Computed values

* WTiSi3C5 [P3m1], -0.8% uniaxial strain along [11-20]: DFT (PBEsol) volume per atom 11 Å³ per atom
* Ca4Sc2Ga4O13 [I-42m]: TM (remark: doubtful: the cell isn't fully relaxed) volume per atom 17 Å³ per atom
* Nb3Bi [Pm-3n]: r2SCAN+rVV10 volume per atom 19 Å³ per atom
* BeCu2SiSe4 [I-42m]: DFT (PBEsol) volume per atom 19 Å³ per atom
* Zr2FeIn [P4/mmm]: optB86b-vdW volume per atom 19 Å³ per atom
* ZrSnS4 [P-3m1], 1 + 1 superlattice: r2SCAN+D3(BJ) volume per atom 23 Å³ per atom
* Zr2AuZn [Pmm2]: DFT (r2SCAN) volume per atom 19 Å³ per atom
* Sr2ScNbO6 [Fm-3m]: MACE-MPA-0+D3(BJ) (machine-learned potential) volume per atom 13 Å³ per atom
* AgSnSb [F-43m], +2.25% uniaxial strain along [001]: HISS+SOC volume per atom 26 Å³ per atom
* Mn2N [P63/mmc]: HISS volume per atom 9 Å³ per atom
* ZnCo3Al2 [P4/mmm]: DFT (PBEsol) volume per atom 11 Å³ per atom
* Fe7Ni [Im-3m]: SevenNet-0 (machine-learned potential) volume per atom 12 Å³ per atom
* SiO2 [Cc]: PET-OMAD-S (machine-learned potential) volume per atom 15 Å³ per atom [observed: volume 14.74 Å³/atom (diffraction)]
* LiBa2NbO6 [Fm-3m]: r2SCAN+rVV10 volume per atom 14 Å³ per atom
* CaLa2TiO6 [R-3]: r2SCAN+rVV10 volume per atom 13 Å³ per atom
* ScZn2Sb [I4/mmm]: DFT-LDA volume per atom 18 Å³ per atom
* α-Ga2O3, +3% uniaxial strain along [1-100]: DFT (PBEsol) volume per atom 10 Å³ per atom [observed: unstrained Ga2O3 (C2/m): volume 10.44 Å³/atom (273 K, diffraction)]
* Mg2HgZn2Se5 [I-4m2], at 2 GPa: LDA+U volume per atom 23 Å³ per atom
* SrBi2HfO6 [R3], at 4 GPa: MACE-MPA-0+D3(BJ) (machine-learned potential) volume per atom 15 Å³ per atom
* InAl2N2P [Cm]: HSE12s volume per atom 15 Å³ per atom
* Au2ZnAsS4 [I-42m]: SG4 volume per atom 21 Å³ per atom
* Li2SnBr6 [R-3], at 4 GPa: vdW-DF3-opt1 volume per atom 23 Å³ per atom
* GaSiP [R3m]: DFT (r2SCAN) volume per atom 20 Å³ per atom
* Bi2Sb2S3 [R-3m]: r2SCAN+D3(BJ) volume per atom 28 Å³ per atom
* Zr6Ti4CuAg [I4/mmm]: DFT (r2SCAN) volume per atom 20 Å³ per atom
* Ba4AsBrCl4 [Cm]: hybrid DFT (HSE06) volume per atom 38 Å³ per atom
* KCuO2 [Cmcm]: PBEsol+D3(BJ) volume per atom 16 Å³ per atom [observed: volume 17.39 Å³/atom (diffraction)]
* Rb2PdF5 [P4/mmm]: PET-MAD-S 1.6 (machine-learned potential) volume per atom 19 Å³ per atom
* CrSi2 [Fddd], +1% biaxial strain in the (001) plane: DFT (r2SCAN) volume per atom 12 Å³ per atom [observed: unstrained CrSi2 (P6422): volume 12.02 Å³/atom (diffraction)]
* Be4SO3 [Amm2], -2% biaxial strain in the (001) plane: SevenNet-0 (machine-learned potential) volume per atom 9 Å³ per atom
* Ta3PdZn2 [P4/mmm]: PET-MAD-S 1.6 (machine-learned potential) volume per atom 16 Å³ per atom
* V2NAs [P63/mmc]: TPSS volume per atom 12 Å³ per atom